Calculations on Pb substituting for In in HInO2 (space group P213) (1 in 8) with HISS (remark: doubtful) yield a theoretical largest E$_{g}$ near the Fermi energy of 1.840 eV. Measurements on HInO2 (Pmn21) find an optical gap of 3.7 eV (at an unstated temperature, by diffuse reflectance, on a powder).